{"formula": "CsMnBr3", "sg": "P63/mmc", "measured": "C44 = 2.9 GPa (single crystal, 298 K, ultrasonic phase comparison)", "xc": "DFT (r2SCAN)", "elastic modulus C44 [GPa]": 3.1}
{"formula": "B1 SrTe", "xc": "DFT (r2SCAN)", "elastic modulus C44 [GPa]": 16.3, "elastic modulus C66 [GPa]": 16.3}
{"formula": "zinc-blende CdSe", "xc": "DFT (r2SCAN)", "elastic modulus C44 [GPa]": 22.6, "elastic modulus C66 [GPa]": 22.6}
{"formula": "Pb5Ge3O11", "sg": "P3", "measured": "C44 = 22.4 GPa (298 K, ultrasonic pulse superposition), C66 = 21.3 GPa (298 K, ultrasonic pulse superposition)", "xc": "DFT (r2SCAN)", "elastic modulus C44 [GPa]": 20.1, "elastic modulus C66 [GPa]": 21.5}